Computed values

[PBEsol] ordered PdGe0.25Si0.75 [R3, No. 146]: calculated band gap = 0.0 eV
[rev-vdW-DF2] GaB3N2As2 [Pmm2]: formation energy = 0.2 eV per atom
[PBE+D3(BJ)] ordered In0.125Ga0.875Se0.875S0.125 [P3m1, No. 156], -1% uniaxial strain along [11-20]: lattice constant a = 3.786 Å, lattice constant c = 32.09 Å, density = 4.984 g/cm³, mean distance to the nearest neighbour = 2.473 Å, shortest distance from Se to its first shell of neighbours = 2.478 Å, longest distance from Se to its first shell of neighbours = 2.488 Å
[r2SCAN] KI, 2D form, on the lattice of TlI: calculated band gap = 4.9 eV
[r2SCAN] Mg2ZnO3 [P-3m1]: hole mass (harmonic mean over directions) = 1.110 m_e
[PBE] Mg3Zn5Te8 [Pmm2], Pmm2 order with 54% unlike pairs: calculated band gap = 1.5 eV
[LDA] K5NaS3 [P-62m] (remark: doubtful): hole mass (harmonic mean over directions) = 0.684 m_e
[GFN1-xTB (tight binding)] LiTi2Se4 [Fd-3m]: volume = 20 Å³ per atom
[PBE] Cu3CSe [Pmmm, No. 47], +0.5% uniaxial strain along [100]: density of states within about 0.2 eV of the Fermi level = 0.777 states/eV per atom, energy relative to the unstrained cell = 0.105 meV/atom, uniaxial stress, positive in tension = 0.411 GPa
[PBEsol] ordered Ga0.75Al0.25N [P-4m2, No. 115]: volume = 11 Å³ per atom
[PBE] TiVO4 [Pmmm, No. 47], -1% biaxial strain in the (001) plane: magnetic moment = 0.2 μB per atom
[optB88-vdW] 2H-SnS2: shear modulus (Hill average) = 22.27 GPa, Young's modulus (Hill average) = 55.68 GPa, elastic constant C11 = 117.3 GPa, elastic constant C12 = 31.68 GPa, elastic constant C13 = 17.62 GPa
[LDA] BaAl4 [I4/mmm]: density of states within about 0.2 eV of the Fermi level = 0.271 states/eV per atom
[GFN1-xTB (tight binding)] ordered InP0.75As0.25 [Cm, No. 8]: volume = 27 Å³ per atom
[PBE] willemite-II Si3N4, +2% uniaxial strain along [001] (remark: without LO-TO splitting): highest zone-center phonon = 901 cm⁻¹; vs experimental value: unstrained Si3N4 (P63/m): highest zone-centre phonon = 1047 cm⁻¹ (Raman)
[PBEsol] Ir2Cu [I4/mcm, No. 140], +2% biaxial strain in the (001) plane: volume = 14 Å³ per atom
[LDA] TiCl4 [P2/c, No. 13], on the lattice of ZrCl4: calculated smallest direct gap = 2.377 eV
[r2SCAN] CoSO4 [Cmcm, No. 63], +2.4% biaxial strain in the (100) plane: largest spin moment on one atom = 2.737 μB, energy relative to the unstrained cell = 3.776 meV/atom, mean in-plane stress, positive in tension = 2.707 GPa; vs experimental value: unstrained CoSO4 (α, Cmcm): ordered moment = 3.3 μB (for Co, 4.2 K)
[PBE+D3(BJ)] TiPt3S6Se2 [P3m1, No. 156], +2.4% biaxial strain in the (0001) plane: calculated band gap = 0.0 eV
[PBE+D3(BJ)] ordered MoSe1.5Te0.5 [P3m1, No. 156], P3m1 order with 6% unlike pairs: lattice constant a = 3.331 Å, lattice constant c = 12.96 Å, density = 7.417 g/cm³, mean distance to the nearest neighbour = 2.562 Å
[PBEsol] AuPb2 [I4/mcm, No. 140]: density = 13.32 g/cm³, mean distance to the nearest neighbour = 3.008 Å, lattice constant a = 7.354 Å, mean distance from the Au site to its 10 nearest neighbours = 3.046 Å; vs experimental value: a = 7.325, c = 5.655 Å (CuAl2 type)
[GLLB-SC] ZnAl2ZrN4 [Pm, No. 6], at 6 GPa (remark: doubtful): hole mass (harmonic mean over directions) = 7.824 m_e
[rigid-ion Morse (force field)] MgCoGeO4 [Imma, No. 74], +1% biaxial strain in the (010) plane: volume = 11 Å³ per atom
[revPBE] ordered Sc0.75In0.25N [C2/m, No. 12], -1.5% biaxial strain in the (001) plane: hole mass (harmonic mean over directions) = 0.620 m_e
[LAK] GeSe, 2D form, on the lattice of GeTe: calculated smallest direct gap = 1.240 eV
[PBE] ordered In0.75Al0.25N [Pm, No. 6]: calculated band gap = 0.3 eV
[PET-OMAD-S (machine-learned potential)] Cu2O [R-3m], +2.4% uniaxial strain along [1-100]: volume = 21 Å³ per atom; vs experimental value: unstrained Cu2O (Pn-3m): volume = 12.96 Å³/atom (diffraction)
[LDA] GeO2 [I4/m] (remark: doubtful: it includes the strain energy of another functional's geometry): energy relative to the rutile structure = 75.45 meV/atom
[MACE-MPA-0 (machine-learned potential)] Ba6CN2Te [P-6m2]: formation energy = -0.2 eV per atom
[r2SCAN] MnPtNi6 [P4/mmm, No. 123]: magnetic moment = 1.1 μB per atom
[MACE-MPA-0 (machine-learned potential)] SrFePbBi [I4/mmm]: volume = 28 Å³ per atom
[PBE] ZrCr2Pd9 [I4/mmm, No. 139]: lattice constant a = 3.968 Å, lattice constant c = 23.63 Å